ZrAgZnIn (P4mm) by r2SCAN => cell parameter a 3.131 Å, c-axis lattice parameter 7.669 Å, density 8.375 g cm⁻³, mean nearest-neighbour (NN) spacing 2.826 Å
Mg3ZnO4 (Pmmm), -1% uniaxial deformation along [010] by r2SCAN => cell parameter a 2.993 Å, unit-cell parameter b 4.171 Å, c-axis lattice parameter 5.980 Å, density 4.499 g cm⁻³, mean nearest-neighbour (NN) spacing 2.086 Å, min. Mg–1NN distance 2.086 Å
AgZn3InS5 (P1), 3 GPa by r2SCAN => cell parameter a 6.357 Å, unit-cell parameter b 6.693 Å, c-axis lattice parameter 10.25 Å, density 4.664 g cm⁻³, mean nearest-neighbour (NN) spacing 2.330 Å, min. In–1NN distance 2.434 Å
hexagonal perovskite BaNiO3 by r2SCAN => cell parameter a 5.649 Å, c-axis lattice parameter 4.779 Å, density 6.135 g cm⁻³, mean nearest-neighbour (NN) spacing 2.060 Å, Ni–neighbour distance averaged over the 6 closest atoms 1.868 Å [observed: a = 5.64, c = 4.81 Å (2H hexagonal perovskite, powder, 300 K, XRD)]
Sr2TeH2 (I4/mmm) by r2SCAN => cell parameter a 4.171 Å, c-axis lattice parameter 13.02 Å, density 4.470 g cm⁻³, mean nearest-neighbour (NN) spacing 2.691 Å
2H-WSe2 (P63/mmc), at 0.5 GPa by r²SCAN+D3(BJ) => cell parameter a 3.294 Å, c-axis lattice parameter 12.97 Å, density 9.313 g cm⁻³, mean nearest-neighbour (NN) spacing 2.528 Å, min. Se–1NN distance 2.528 Å, longest center-to-vertex distance in the Se coordination polyhedron 2.528 Å [observed: WSe2 (2H hexagonal, P63/mmc) at ambient pressure: a = 3.282, c = 12.96 Å (quoted from earlier work); WSe2 (hexagonal, P63/mmc) at ambient pressure: density = 9.2 g/cm³ (298 K)]
Te2SeSO8 (Cm) by r2SCAN => cell parameter a 13.06 Å, unit-cell parameter b 6.665 Å, density 4.448 g cm⁻³, mean nearest-neighbour (NN) spacing 1.717 Å, ∠(a, c) of the conventional cell 108.3 degrees, min. Se–1NN distance 1.695 Å
Cs3RbAu4 (Pm-3m) by HSE06 => cell parameter a 7.394 Å, density 5.225 g cm⁻³, mean nearest-neighbour (NN) spacing 3.697 Å
Ga3BP4 (R3m) by PBEsol => cell parameter a 3.689 Å, c-axis lattice parameter 36.50 Å, density 3.982 g cm⁻³, mean nearest-neighbour (NN) spacing 2.203 Å, min. Ga–1NN distance 2.299 Å, longest center-to-vertex distance in the Ga coordination polyhedron 2.349 Å
PuCl3 (P63/m) by PBEsol => cell parameter a 7.288 Å, c-axis lattice parameter 4.155 Å, density 6.089 g cm⁻³, mean nearest-neighbour (NN) spacing 2.835 Å, min. Pu–1NN distance 2.835 Å, longest center-to-vertex distance in the Pu coordination polyhedron 2.873 Å [observed: a = 7.395, c = 4.246 Å (Y(OH)3 type), density = 5.7 g/cm³ (298 K, X-ray)]
TiNb2 (Cmmm) by r2SCAN => cell parameter a 4.611 Å, unit-cell parameter b 14.01 Å, c-axis lattice parameter 3.282 Å, density 7.323 g cm⁻³, mean nearest-neighbour (NN) spacing 2.810 Å
η-AuSn4 (Ccce) by PBEsol => cell parameter a 6.490 Å, unit-cell parameter b 11.76 Å, c-axis lattice parameter 6.523 Å, density 8.959 g cm⁻³, mean nearest-neighbour (NN) spacing 2.861 Å [observed: a = 6.547, b = 11.757, c = 6.496 Å (X-ray diffraction, on the paper's own axes); AuSn4 (Aea2): density = 8.931 g/cm³ (297.8 K, specific gravity of alloy at this composition)]
Pt2CuGa (Fmmm) by r2SCAN => cell parameter a 5.660 Å, unit-cell parameter b 5.662 Å, c-axis lattice parameter 6.953 Å, density 15.60 g cm⁻³, mean nearest-neighbour (NN) spacing 2.651 Å, Cu–neighbour distance averaged over the 12 closest atoms 2.711 Å
InGaSb2 (Pmm2) by PBEsol => cell parameter a 5.626 Å, unit-cell parameter b 5.652 Å, c-axis lattice parameter 3.138 Å, density 7.123 g cm⁻³, mean nearest-neighbour (NN) spacing 2.943 Å
GaAlB2P4 (Cm) by r2SCAN => cell parameter a 11.61 Å, unit-cell parameter b 3.498 Å, c-axis lattice parameter 6.250 Å, density 3.210 g cm⁻³, mean nearest-neighbour (NN) spacing 2.078 Å, ∠(a, c) of the conventional cell 99.03 degrees
Sr2ZnO2I2 (C2/m) by r2SCAN => cell parameter a 11.76 Å, unit-cell parameter b 4.191 Å, c-axis lattice parameter 8.454 Å, density 4.974 g cm⁻³, mean nearest-neighbour (NN) spacing 2.433 Å, ∠(a, c) of the conventional cell 122.5 degrees
Cs2Pd2CoS4 (Fmmm) by HSE06 => cell parameter a 6.341 Å, unit-cell parameter b 10.27 Å, c-axis lattice parameter 14.86 Å, density 4.572 g cm⁻³, mean nearest-neighbour (NN) spacing 2.559 Å, Pd–neighbour distance averaged over the 4 closest atoms 2.351 Å
K2Te (Fm-3m) by HSE06 => cell parameter a 8.197 Å, density 2.482 g cm⁻³, mean nearest-neighbour (NN) spacing 3.549 Å, min. K–1NN distance 3.549 Å, longest center-to-vertex distance in the K coordination polyhedron 3.549 Å [observed: a = 8.168 Å (antifluorite), density = 2.52 g/cm³ (fluorite, pycnometric)]
Cs3TaS2Se2 (Fmm2) by HSE06 => cell parameter a 10.77 Å, unit-cell parameter b 13.39 Å, c-axis lattice parameter 8.893 Å, density 4.150 g cm⁻³, mean nearest-neighbour (NN) spacing 2.766 Å, min. S–1NN distance 2.252 Å
Zr2Pt2GaSb (I-42d), +0.8% uniaxial deformation along [110] by r2SCAN => cell parameter a 6.313 Å, c-axis lattice parameter 12.52 Å, density 10.17 g cm⁻³, mean nearest-neighbour (NN) spacing 2.683 Å, min. Pt–1NN distance 2.662 Å, longest center-to-vertex distance in the Pt coordination polyhedron 2.793 Å
Mn2AlSi (P4/mmm) by PBEsol => cell parameter a 2.878 Å, c-axis lattice parameter 5.565 Å, density 5.942 g cm⁻³, mean nearest-neighbour (NN) spacing 2.432 Å
In2BiSbS6 (Pmn21), +1.5% (100) biaxial strain by HSE06 => cell parameter a 3.869 Å, unit-cell parameter b 9.521 Å, c-axis lattice parameter 13.84 Å, density 4.905 g cm⁻³, mean nearest-neighbour (NN) spacing 2.548 Å, min. S–1NN distance 2.451 Å
Ag2CdGeSe3Te (Cm) by r2SCAN => cell parameter a 8.575 Å, unit-cell parameter b 8.417 Å, c-axis lattice parameter 7.448 Å, density 5.720 g cm⁻³, mean nearest-neighbour (NN) spacing 2.514 Å, ∠(a, c) of the conventional cell 124.3 degrees
Pb2MgSnTe4 (R3m), -2% (11-20) biaxial strain by HSE06 => cell parameter a 4.434 Å, c-axis lattice parameter 43.10 Å, density 7.122 g cm⁻³, mean nearest-neighbour (NN) spacing 3.061 Å, min. Te–1NN distance 2.928 Å, longest center-to-vertex distance in the Te coordination polyhedron 3.256 Å